Calculated properties

tetragonal AgZnGa6 in #123; PET-OMat-S (machine-learned potential); lowest zone-centre optic mode frequency (negative when imaginary): 30.39 cm-1
Ti2WNi in Immm; DFT-HSE06; calculated band gap: 0.00 eV
ZrPt2S2Te4 in P3m1, at 1 GPa; r²SCAN+rVV10; volumetric change: -2.751 %
rhombohedral Al6GaSb3As4 in #160; DFT-HSE06 (remark: doubtful: it includes the strain energy of another functional's geometry); formation enthalpy: -0.42 eV atom⁻¹
orthorhombic ordered ZnS0.75Se0.25 in #25; PET-MAD-S 1.6 (machine-learned potential); formation enthalpy: -0.98 eV atom⁻¹
ZnInAsSe in R3m, +0.5% biaxial strain in the (0001) plane; MACE-MPA-0 (machine-learned potential); average volume per atom: 27.1 Å^3/atom
monoclinic MgAl2SeS3 in #8; DFT-HSE06 (remark: doubtful: it includes the strain energy of another functional's geometry); mixing energy relative to MgAl2Se4 and MgAl2S4 in the P-42m structure: 3.939 meV/atom
monoclinic ordered ScAl0.25Ga0.75 in #8, at 5 GPa; DFT-PBEsol; D(E) averaged from about 0.2 eV below to about 0.2 eV above E_F: 1.017 states/eV per atom
Mg2CdHgZn2Te6 in P2, +1.2% biaxial strain in the (001) plane; DFT-r2SCAN; calculated band gap: 0.76 eV
TiSe2 in P42/mnm; DFT-HSE06; calculated band gap: 0.00 eV; vs measured: TiSe2 (1T, normal (undistorted) phase, P-3m1): band gap 0.08 eV (single crystal, ARPES)
rhombohedral La2PtS in #166, on the lattice of La2PtSe; DFT-HSE06 (remark: without LO-TO splitting); highest optical phonon frequency at Γ: 184 cm-1
cubic Ba2ZrPtO6 in #225; PET-OMAD-S (machine-learned potential); polycrystalline shear modulus in the Voigt-Reuss-Hill approximation: 89.24 GPa; Young's modulus E in the Hill approximation: 227.7 GPa; C11: 322.9 GPa; C12: 92.49 GPa; C44: 75.15 GPa; Poisson's ratio from the Hill-averaged bulk and shear moduli: 0.276
hexagonal manganese disilicide in #181; HISS (remark: doubtful); polycrystalline shear modulus in the Voigt-Reuss-Hill approximation: 74.32 GPa; Young's modulus E in the Hill approximation: 168.3 GPa; C11: 155.0 GPa; C12: 21.39 GPa; C13: 30.42 GPa; C33: 224.4 GPa
tetragonal SnPb3 in #115; PET-MAD-S 1.6 (machine-learned potential); average volume per atom: 39.8 Å^3/atom
Y3InC in Pm-3m; DFT-PBEsol; average volume per atom: 23.0 Å^3/atom
LaAuAs in I41md; DFT-PBEsol (remark: without LO-TO splitting); highest optical phonon frequency at Γ: 216 cm-1